formula	space group	method	remark	result	observed
triclinic ZnMoO4	P-1	PBE	of the electrons alone, at long wavelengths	refractive index 1.90; birefringence δ 0.0888	-
trigonal FeBr2	P-3m1	rVV10	-	μ_spin(Fe) 3.46 Bohr magnetons	ordered moment = 4.2 μB (for Fe, 4.2 K)
monoclinic BaGa2Ge2O8	P2_1/c	HSE06	-	calculated E_g^dir 5.33 eV	-
hexagonal P4O10	R3c	BLYP	-	mean atomic volume 20.8 Å3/atom	volume = 14.59 Å³/atom (diffraction)
rock-salt BaTe	Fm-3m	r2SCAN+rVV10	-	unit-cell parameter a 7.016 Å	a = 6.986 Å (NaCl type)
hexagonal TiB2	-	r2SCAN	-	cohesion energy 6.79 eV/atom	cohesive energy = 1860 kJ/mol
orthorhombic TbFeO3	Pnma	RPBE	-	unit-cell parameter a 5.710 Å; unit-cell parameter b 7.756 Å; lattice constant c 5.360 Å	a = 5.598, b = 7.642, c = 5.329 Å (powder XRD, on the paper's own axes)
rock-salt EuS	Fm-3m	LDA	without LO-TO splitting	highest phonon wavenumber at q = 0 (without LO–TO splitting) 236 cm⁻¹	zone-centre TO phonon = 186.5 cm⁻¹ (cubic, 2 K, IR measurement)
α-Sr	-	BEEF-vdW	-	elastic stiffness c33 12.9 GPa; elastic stiffness c44 11.2 GPa; elastic stiffness c66 11.2 GPa	C44 = 9.9 GPa (from measured phonon spectra)
tetragonal CoF2	P4_2/mnm	HSE06+D3	D3 may have made this false; near a switch in D3	B_0 114 GPa	bulk modulus = 110.41 GPa (rutile, 298 K, adiabatic, Hill average from single-crystal elastic constants, ultrasonic pulse)
HoIr	Pm-3m	revPBE	4f moments left out	net spin moment 0.00 μB/atom	-
rock-salt EuTe	-	PBEsol	the same as its TO mode, since it is a metal in this method	long-wavelength LO phonon frequency ω_LO 123 cm⁻¹	EuTe (phase not stated): zone-centre LO phonon = 145 cm⁻¹ (1.8 K, resonant Raman scattering)